{"formula": "CoFe", "sg": "#38", "xc": "DFT (PBE)", "net spin moment [Bohr magnetons per atom]": 2.18, "expt.": "CoFe (CsCl type (B2), Pm-3m): saturation moment per atom 2.35 μB (atomically ordered)"}
{"formula": "Cu2FeSnS4", "sg": "#42", "case": "+2.25% shear strain between [010] and [100]", "xc": "DFT (PBEsol)", "mean NN distance [Å]": 2.276, "min. Sn–1NN distance [Å]": 2.485, "longest Sn–neighbour distance in the first coordination sphere [Å]": 2.486}
{"formula": "SrPSe3", "sg": "#14", "case": "+0.75% biaxial strain in the (001) plane", "xc": "HSE06@PBE", "computed band gap Eg [eV]": 3.04}
{"formula": "Zn3InAlO6", "sg": "#160", "case": "+0.5% biaxial strain in the (0001) plane", "xc": "r2SCAN meta-GGA", "lattice parameter a [Å]": 3.269, "lattice parameter c [Å]": 41.20, "mass density [g/cm^3]": 5.671, "mean NN distance [Å]": 1.953, "min. O–1NN distance [Å]": 1.870, "longest O–neighbour distance in the first coordination sphere [Å]": 2.186}
{"formula": "Nb2F", "sg": "Fmmm", "xc": "DFT (PBEsol)", "mass density [g/cm^3]": 7.298, "mean NN distance [Å]": 2.075, "lattice parameter a [Å]": 3.321, "unit-cell parameter b [Å]": 4.277, "lattice parameter c [Å]": 13.12, "avg. 1NN shell distance (Nb site) [Å]": 2.075}
{"formula": "Ta2CrSi6", "sg": "C222", "xc": "WC", "volume [Å^3/atom]": 13.6}
{"formula": "TiWO5", "sg": "Amm2", "case": "+3% biaxial strain in the (010) plane", "xc": "DFT-LDA", "lattice parameter a [Å]": 3.854, "unit-cell parameter b [Å]": 3.719, "lattice parameter c [Å]": 12.93, "mass density [g/cm^3]": 5.586, "mean NN distance [Å]": 1.895, "min. O–1NN distance [Å]": 1.810}
{"formula": "AlBN2", "sg": "#160", "case": "-0.5% uniaxial strain along [0001]", "xc": "DFT-LDA", "volume [Å^3/atom]": 7.9}
{"formula": "ScInO3", "sg": "R3c", "xc": "DFT (PBEsol)", "volume [Å^3/atom]": 12.1}
{"formula": "Fe2RhCo", "sg": "#65", "case": "+1% biaxial strain in the (100) plane", "xc": "MACE-MPA-0 (machine-learned potential)", "E_strained − E_unstrained [meV atom⁻¹]": 1.695, "average in-plane stress (tensile positive) [GPa]": 2.190}
{"formula": "Zr3Ge3N8", "sg": "#44", "xc": "MACE-MPA-0+D3(BJ) (machine-learned potential)", "volume [Å^3/atom]": 12.1}
{"formula": "In2Ga2SSe3", "sg": "P3m1", "xc": "r2SCAN meta-GGA", "computed smallest valence-to-conduction band gap at the same k-point [eV]": 1.076}
{"formula": "corundum-type Ga2O3", "case": "-1% biaxial strain in the (0001) plane", "xc": "GFN1-xTB (tight binding)", "volume [Å^3/atom]": 10.3, "expt.": "unstrained Ga2O3 (C2/m): volume 10.44 Å³/atom (273 K, diffraction)"}
{"formula": "WReO6", "sg": "#123", "case": "started as Pmm2", "xc": "DFT (PBEsol)", "computed band gap Eg [eV]": 0.00}
{"formula": "Ga5AlP4As2", "sg": "P3m1", "xc": "r2SCAN meta-GGA", "me* [m0]": 0.24}
{"formula": "La3Ag3Si2Ge", "sg": "P-6", "case": "+1% biaxial strain in the (0001) plane, other dimensions held", "xc": "r2SCAN meta-GGA", "E_strained − E_unstrained [meV atom⁻¹]": 2.119, "average in-plane stress (tensile positive) [GPa]": 1.542}
{"formula": "cubic BaSnO3", "sg": "Pm-3m", "case": "-0.5% uniaxial strain along [001]", "xc": "rigid-ion Morse (force field)", "volume [Å^3/atom]": 14.0, "expt.": "unstrained BaSnO3 (Pm-3m): volume 13.87 Å³/atom (diffraction)"}
{"formula": "GeSb2Te4", "case": "2D form", "xc": "r2SCAN meta-GGA", "remark": "doubtful", "electron affinity [eV]": 4.60}
{"formula": "Sc2BiAlO6", "sg": "R3", "xc": "DFT (PBEsol)", "formation energy [eV atom⁻¹]": -2.80}
{"formula": "Fe5Pt3", "sg": "Im-3m", "xc": "MACE-MPA-0 (machine-learned potential)", "wavenumber of the lowest-lying optical phonon at the Brillouin zone centre (negative if imaginary) [1/cm]": -35.24}
{"formula": "Na3Cl2I", "sg": "#164", "case": "+2.4% biaxial strain in the (0001) plane", "xc": "DFT (PBE)", "wavenumber of the lowest-lying optical phonon at the Brillouin zone centre (negative if imaginary) [1/cm]": 54.79, "average high-frequency dielectric constant": 2.803}
{"formula": "WMoNi6", "sg": "P-6m2", "xc": "EAM (force field)", "remark": "without LO-TO splitting", "maximum zone-center phonon frequency (no LO-TO splitting) [1/cm]": 294}
{"formula": "K2WO4", "sg": "#12", "case": "+0.8% biaxial strain in the (001) plane", "xc": "DFT (PBEsol)", "wavenumber of the lowest-lying optical phonon at the Brillouin zone centre (negative if imaginary) [1/cm]": 29.03}
{"formula": "cubic BaTiO3", "case": "-1% uniaxial strain along [111]", "xc": "rigid-ion Morse (force field)", "volume [Å^3/atom]": 12.7, "expt.": "unstrained BaTiO3 (Pm-3m): volume 13.14 Å³/atom (298 K, diffraction)"}